Simulation summary

| formula | space group | case | functional | result | measured |
|---|---|---|---|---|---|
| β-Ge₃N₄ | P6₃/m | - | r2SCAN+rVV10 | volume 12.3 Å3/atom | - |
| FIO₃Pb₄ | P4₂/mnm | - | r2SCAN+rVV10 | calculated density 8.75 g/cc; energy above the convex hull of competing phases 36 meV per atom; cohesion energy 4.01 eV atom⁻¹ | - |
| La₂NiSb | Pnma | - | r2SCAN+rVV10 | maximum magnetic moment on an individual atom 0.06 μB; net magnetization 0.00 T; magnitude of the spin polarization at the Fermi level 0.0 %; magnetic energy difference ΔE = E_other − EFM (lowest-energy other order) -22 meV per magnetic atom | - |
| Σ7(213̄0) GB in Ti with two segregated Ni solutes | - | - | VASP (PBEsol) | grain boundary energy -0.285 J/m^2; work of separation 3.86 J/m^2; energy change on solute segregation -0.914 eV per solute | - |
| CsO₂Sc | R3̄m | - | HSE06 | theoretical smallest direct gap 4.08 eV | - |
| Co2Ni3Zn4 | P2/m | - | r²SCAN | volume 11.6 Å3/atom | - |
| Hf₂PdTc | Fm3̄m | - | r2SCAN+rVV10 | theoretical VBM–CBM gap 0.00 eV | - |
| InO₃Sc | R3̄ | - | r²SCAN | magnetization M 0.00 μB/atom | - |
| NaBa3SbO6 | R-3c | - | r²SCAN | calculated density 5.94 g/cc; energy above the convex hull of competing phases -104 meV per atom; cohesion energy 4.96 eV atom⁻¹ | - |
| defect chalcopyrite HgGa2S4 | I-4 | (100) surface | r2SCAN+rVV10 | ionisation potential from a semi-local functional 7.12 eV; χ (semilocal DFT) 5.05 eV | - |
| AlPd₂Zr | R3̄m | (0001)-oriented surface | r²SCAN | surface energy γ 1.70 J/m^2 | - |
| TlGeCl2F | P21/m | - | optB86b-vdW | magnetization M 0.00 μB/atom | - |
| Ni₄P₂Zr | P4₂/mnm | - | r²SCAN | theoretical VBM–CBM gap 0.00 eV | - |
| ClOSc | Pmmn | - | r²SCAN | theoretical VBM–CBM gap 4.78 eV | - |
| ClV (q = +1) with one back-site Ge and one side-site Sn in zinc-blende SiC under applied strain components of +0.3%, +2% and −2% | - | - | PBE spin-spin tensor | zero-field splitting parameter D 1527 MHz | - |
| BiF₆PbRb | Imm2 | - | r²SCAN | volume 17.5 Å3/atom | - |
| α-AlNaO₂ | - | - | DD-r2SCANH | theoretical VBM–CBM gap 9.10 eV | - |
| Ge₂ReRu₄V₃ | R3̄m | - | r²SCAN | calculated density 10.99 g/cc; energy above the convex hull of competing phases 30 meV per atom; cohesion energy 5.84 eV atom⁻¹; D(EF) 0.38 per eV per atom | - |
| TeYZr | P4/nmm | - | PBE | calculated density 6.79 g/cc; energy above the convex hull of competing phases 62 meV per atom; cohesion energy 5.11 eV atom⁻¹; D(EF) 0.58 per eV per atom | - |
| MoTe2, doped with 10^20.32 cm⁻³ Nb, grown at 800 °C with anion share 0.5 | - | - | HSE06 with PBEsol spin-orbit shift | acceptor ionization energy 0.108 eV | - |
| Ca₂O₇Si₂Zn | P4̄2₁m | - | r²SCAN | volume 12.7 Å3/atom | volume 12.80 Å³/atom (diffraction) |
| Pt5InP | P4/mmm | - | r²SCAN | formation energy from the elements -0.51 eV atom⁻¹ | - |
| Be₄CsN₄Y | P4/nbm | - | r2SCAN+rVV10 | calculated density 4.05 g/cc; energy above the convex hull of competing phases 17 meV per atom; cohesion energy 5.23 eV atom⁻¹ | - |
| Cu₂Si₂U | I4/mmm | - | r²SCAN | formation energy from the elements -0.43 eV atom⁻¹ | - |